Pt₄Ta₃ (I4/mmm, no. 139) by PET-OMAD-S (machine-learned potential) => VRH shear modulus G 72.31 GPa, E_Hill 197.6 GPa, elastic modulus C11 298.8 GPa, elastic modulus C12 278.3 GPa, elastic modulus C13 164.0 GPa, elastic modulus C33 403.6 GPa
Pb₅S₂Se₂Te (R3m, no. 160) by PET-OMat-S (machine-learned potential) => VRH shear modulus G 23.03 GPa, E_Hill 59.06 GPa, elastic modulus C11 74.39 GPa, elastic modulus C12 26.08 GPa, elastic modulus C13 35.81 GPa, elastic modulus C33 62.36 GPa
Co₇Cu₅ (P3m1, no. 156) by MACE-MPA-0 (machine-learned potential) => VRH shear modulus G 65.70 GPa, E_Hill 173.7 GPa, elastic modulus C11 276.8 GPa, elastic modulus C12 152.4 GPa, elastic modulus C13 79.63 GPa, elastic modulus C33 292.3 GPa
Li (I4/mmm) by PET-OMat-S (machine-learned potential) (remark: doubtful) => VRH shear modulus G 7.18 GPa, E_Hill 18.73 GPa, elastic modulus C11 28.50 GPa, elastic modulus C12 5.99 GPa, elastic modulus C13 13.64 GPa, elastic modulus C33 19.96 GPa [expt.: Li (Im-3m): shear modulus = 4 GPa (298 K, Hill average of elastic constants measured by nanoindentation); Li (bcc, Im-3m): Young's modulus = 11.7 GPa]
Ca3V2O6 (R-3c) by MACE-MPA-0 (machine-learned potential) => VRH shear modulus G 45.67 GPa, E_Hill 120.2 GPa, elastic modulus C11 182.1 GPa, elastic modulus C12 88.24 GPa, elastic modulus C13 48.88 GPa, elastic modulus C33 243.3 GPa
PbCu₇ (I4/mmm, no. 139) by MACE-MPA-0 (machine-learned potential) => VRH shear modulus G 27.82 GPa, E_Hill 76.63 GPa, elastic modulus C11 137.4 GPa, elastic modulus C12 80.13 GPa, elastic modulus C13 96.40 GPa, elastic modulus C33 116.2 GPa
RhNi₄La₂B₄ (Fmmm, no. 69) by MACE-MPA-0 (machine-learned potential) (remark: doubtful: it relaxed to a cell whose proportions differ from the given one's by over 8%) => VRH shear modulus G 57.93 GPa, E_Hill 155.0 GPa, ν_VRH 0.338, polycrystalline longitudinal elastic wave velocity vl 5.569 km/s, transverse sound velocity vt of the polycrystalline aggregate 2.756 km/s, Debye temperature derived from elastic moduli 391.3 K
Fe₂MgSr₃O₉ (P3m1, no. 156) by PET-OMat-S (machine-learned potential) => VRH shear modulus G 65.77 GPa, E_Hill 163.6 GPa, elastic modulus C11 195.1 GPa, elastic modulus C12 61.15 GPa, elastic modulus C13 62.23 GPa, elastic modulus C33 194.6 GPa